Simulation summary

In3Al3PSb5 in P3m1, on the lattice of Ga3Al3PSb5 / LDA / mean distance to the nearest neighbour 2.564 Å / mean distance from the In site to its 4 nearest neighbours 2.648 Å
BiSbSe₂Te, two-dimensional structure, isotropic in-plane strain of -2% / PBEsol / calculated smallest direct gap 1.208 eV
K₂CoSe₂O₆ in C2/m / PBE+U / magnetic moment 0.00 μB per atom
CuAlTi2O6 in R3 / WC (remark: doubtful) / hole mass (harmonic mean over directions) 4.243 m_e
InAl₂B₃N₆ in Amm2 / LDA (remark: doubtful: it includes the strain energy of another functional's geometry) / formation energy -0.84 eV per atom
Zn2SnGeO6 in R3, +2.25% biaxial strain in the (0001) plane, other dimensions held / GLLB-SC (remark: doubtful) / hole mass (harmonic mean over directions) 3.786 m_e
PbCdSeTe in R3m, +1.6% uniaxial strain parallel to [0001] / LDA / calculated band gap 0.00 eV
indium monosulfide, two-dimensional structure / PBEsol+D3 / lowest optical phonon at the zone centre (negative if imaginary) 43.63 cm⁻¹
CsTlTiH₆ in P3m1 / HSE06 / calculated smallest direct gap 2.495 eV
MgCdHF₃ in Cmcm / SevenNet-0 (machine-learned potential) / bulk modulus 64 GPa
rock-salt gallium nitride / HSE03 / calculated smallest direct gap 3.874 eV; vs experiment: GaN (wurtzite, P63mc): band gap = 3.4 eV (at Γ)
orthorhombic perovskite MgTiO3 in Pnma / PBE / formation energy -2.90 eV per atom; vs experiment: MgTiO3 (R-3): formation enthalpy = -1570 kJ/mol (298 K, Kubaschewski's thermochemical tables)
HgHF in F4̄3m / PET-MAD-S 1.6 (machine-learned potential) / volume 13.4 Å³ per atom
ZrNbN₂ in P4/mmm, -1.5% (001) biaxial strain / revPBE / volume 11.3 Å³ per atom
BiTeI, sheet, +1% biaxial strain in its plane / r2SCAN / lowest optical phonon at the zone centre (negative if imaginary) 58.76 cm⁻¹
InB7N8 in Imm2 / MACE-MPA-0 (machine-learned potential) (remark: doubtful: it includes the strain energy of another functional's geometry) / formation energy -0.53 eV per atom
NiSc in Pm3̄m, +3% (001) biaxial strain / PBEsol (remark: without LO-TO splitting) / highest zone-center phonon 190 cm⁻¹
In₄Te₂SeS, two-dimensional structure / PBEsol (remark: doubtful) / ionization energy 5.21 eV
GeSi₉ in I4̄, in the SnSi₉ lattice / r2SCAN / hole mass (harmonic mean over directions) 0.203 m_e
Pb₅CdS₆ in C2/m / PBEsol (remark: doubtful) / electron effective mass 0.20 electron masses
Au₂CdSnO₄ in P4mm / r2SCAN / density of states within about 0.2 eV of the Fermi level 0.221 states/eV per atom
Pb₃SnO in Pm3̄m / SevenNet-l3i5 (machine-learned potential) / lowest optical phonon at the zone centre (negative if imaginary) -140.1 cm⁻¹
Pb₂FeNbO₆ in P4/mmm, biaxially strained by +1.6% in the (001) plane, cell otherwise fixed / SCAN / magnetic moment 0.49 μB per atom
InGa₂AlSe₄ in P3m1, -1% (0001) biaxial strain / HSE06@PBE / calculated smallest direct gap 1.809 eV